[PW91] GaAlP2 (space group P3m1), at 0.5 GPa: volume = 20.9 A^3/atom
[PBE+D3(BJ)] TaMoSe4 (space group P-3m1, No. 164), +0.75% biaxial strain parallel to (0001): volume = 20.8 A^3/atom
[SevenNet-l3i5 (machine-learned potential)] NaLiMn2S4 (space group Pmm2, No. 25), -0.5% biaxial strain parallel to (001) (remark: not the ground state): volume = 17.7 A^3/atom
[DFT-PBE] AlAg3 (space group Pm-3m): volume = 17.1 A^3/atom
[DFT (r2SCAN)] MnP-type PdSi (space group Pnma, No. 62): volume = 14.8 A^3/atom; vs measured: volume = 14.51 Å³/atom (diffraction)
[SevenNet-l3i5 (machine-learned potential)] AgNS3 (space group R3c): volume = 19.3 A^3/atom
[DFT-PBEsol] Y2Sc2AlInN6 (space group P2/m): volume = 12.1 A^3/atom
[PET-OMat-S (machine-learned potential)] CuS2 (space group Pa-3, No. 205), under uniaxial strain of -2% in the [111] direction: volume = 16.2 A^3/atom; vs measured: unstrained CuS2 (Pa-3): volume = 16.17 Å³/atom (diffraction)
[PET-OMAD-S (machine-learned potential)] cubic VC: volume = 8.7 A^3/atom; vs measured: volume = 9.14 Å³/atom (diffraction)
[DFT-PBEsol] HfTi3Si4 (space group Pm, No. 6), ordered Pm structure with 30% unlike-atom pairs: volume = 15.1 A^3/atom
[DFT-PBE] Hg2O (space group Pn-3m, No. 224): volume = 24.7 A^3/atom
[DFT-PBEsol] TiCo4Al (space group F-43m): volume = 11.5 A^3/atom